Formula & Space group & Case & Method & V_0 (PBEsol) [Å³ per atom] & PBEsol formation energy [eV/atom] & measured \\
\hline
LaAuGe (lanthanum gold germanide) & P63mc, #186 & compare: elements & GGA-PBEsol & 22.96 & -0.903 & volume = 23.45 Å³/atom (diffraction) \\